Formation energy: theory against experiment

orthorhombic SmF3: calculated: r²SCAN -4.492 eV/atom | experiment: -1669 kJ/mol, or -4.325 eV/atom (formation enthalpy, 298.15 K, calorimetry)
rock-salt NpN: calculated: r²SCAN -1.555 eV/atom; MS-PBEl -0.79 eV/atom; LDA -1.133 eV/atom; PET-OMat-S (machine-learned potential) -1.216 eV/atom; PBEsol -1.064 eV/atom | experiment: -305 kJ/mol, or -1.58 eV/atom (formation enthalpy, 298.15 K, assessed value, from vaporisation data near 2000 K, vapour pressure measurements)
rock-salt LaP (Fm-3m): calculated: LDA -1.568 eV/atom; PBE -1.595 eV/atom; PBE0 -1.833 eV/atom; HSE06 -1.795 eV/atom; PBEsol -1.561 eV/atom | experiment: -72.2 kcal/mol, or -1.57 eV/atom (formation enthalpy, NaCl type)
Ce2O2S (P-3m1): calculated: r²SCAN -3.386 eV/atom; HSE06 -3.577 eV/atom; SOGGA -3.016 eV/atom; PBEsol -3.083 eV/atom; r²SCAN+rVV10 -3.4 eV/atom | experiment: -1696.6 kJ/mol, or -3.5168 eV/atom (formation enthalpy, hexagonal, 298 K)
safflorite (CoAs2) (Pnnm): calculated: PBE -0.298 eV/atom; r²SCAN -0.257 eV/atom; PBEsol -0.364 eV/atom; PET-OMat-S (machine-learned potential) -0.287 eV/atom; LDA -0.335 eV/atom | experiment: -22 kcal/mol, or -0.318 eV/atom (formation enthalpy, marcasite, 298 K)
Heusler Co2MnSi: calculated: PBE0 -0.353 eV/atom; revTPSS -0.553 eV/atom; HSE06 -0.337 eV/atom; PBE -0.432 eV/atom; PBEsol -0.486 eV/atom | experiment: -169 kJ/mol, or -0.439 eV per atom (formation enthalpy, at 298 K, by direct synthesis calorimetry)
α-CuN3: calculated: PBE0 0.621 eV/atom; r²SCAN 0.598 eV/atom; PBEsol 0.523 eV/atom; LDA 0.345 eV/atom; HSE06 0.617 eV/atom | experiment: 67.23 kcal/mol, or 0.7288 eV/atom (formation enthalpy); 67.2 kcal/mol, or 0.729 eV/atom (formation enthalpy); 280.3 kJ/mol, or 0.7263 eV/atom (formation enthalpy, 298.15 K); 66.7 kcal/mol, or 0.723 eV/atom (formation enthalpy, 298 K, azide)
tetradymite-type Bi2TeSe2: calculated: PBE -0.313 eV/atom | experiment: -128 kJ/mol, or -0.265 eV/atom (formation enthalpy)